DFT results

compound, symmetry, system, measured, theory, result
LiAg2CoF6, Fm-3m, no spin, -, r2SCAN+U, V/N 11 A^3/atom
hexagonal FLaSe, #194, -, -, r2SCAN, rigidity modulus 45 GPa; Young's modulus E 115 GPa
TlBO3, R-3c, -, -, r2SCAN, mass density 7.58 g cm⁻³; energy above the lowest-energy combination of other phases -33 meV/atom; E_coh 5.06 eV per atom
Hf2SnC MAX phase, P63/mmc, -, -, r2SCAN, frequency shift per unit pressure of the highest Gamma-point phonon 4.58 cm⁻¹ per GPa; mode Grüneisen parameter of the highest-frequency zone-center phonon 1.15; pressure derivative of the highest Raman-active phonon frequency 1.62 cm⁻¹ per GPa; smallest zone-centre mode Grüneisen parameter γi (ω > 50 cm⁻¹) 0.80; bulk modulus under hydrostatic pressure 147 GPa; ω_max(Γ) without LO-TO splitting 583 cm⁻¹
W3Mn3C, Fd-3m, -, -, r2SCAN, total magnetic moment per atom 0.4 μ_B/atom
KSr2IO6, R-3, -, -, r2SCAN+rVV10, lowest Γ-point optical vibrational wavenumber 92 cm⁻¹; top of the phonon spectrum at Γ with the LO–TO correction applied 742 cm⁻¹; average polar-mode frequency ⟨ω⟩ 157 cm⁻¹
Hf2Zr2B2Cl3, P-3m1, -, -, r2SCAN+rVV10, mass density 6.83 g cm⁻³; E_coh 6.05 eV per atom; total DOS at the Fermi energy 0.318 per eV per atom
orthorhombic CuMgSb, #62, nonmagnetic calculation, CuMgSb (F-43m): volume = 19.55 Å³/atom (diffraction), r2SCAN+rVV10, V/N 19 A^3/atom
tetragonal Cl5Cs2LiTl2, #119, -, -, r2SCAN+rVV10, E_form -1.8 eV per atom
CdAu2O4, I41/a, -, -, HSE06, calculated minimum direct band gap 2.97 eV
CaPt2Ge2, I4/mmm, -, -, "r2SCAN, from the optical spectrum", Drude plasma energy ħω_p 5.61 eV
hexagonal C2InSZr4, #187, -, -, r2SCAN, V/N 17 A^3/atom
Li2Ca3AgPb3, P-6m2, -, -, "r2SCAN, harmonic", "lowest zone-center optical phonon frequency from r2SCAN (imaginary modes shown as negative) 44 cm⁻¹; frequency of the top phonon branch at Γ at the r2SCAN level, ignoring LO-TO splitting 342 cm⁻¹; r2SCAN minimum phonon frequency ω_min over cell-doubling modes (< 0 if imaginary) -35 cm⁻¹; largest imaginary phonon frequency (r2SCAN, given as negative, 0 if none) -35 cm⁻¹; highest r2SCAN phonon frequency 355 cm⁻¹"
tetragonal I6K2Pt, #87, -, -, r2SCAN+rVV10, total magnetic moment per atom 0.0 μ_B/atom
monoclinic FeGaS4Tl2, #5, -, -, r2SCAN+rVV10, mass density 5.81 g cm⁻³; energy above the lowest-energy combination of other phases 73 meV/atom; E_coh 3.71 eV per atom
Lu3SnC, Pm-3m, -, -, r2SCAN, calculated band gap Eg 0.0 eV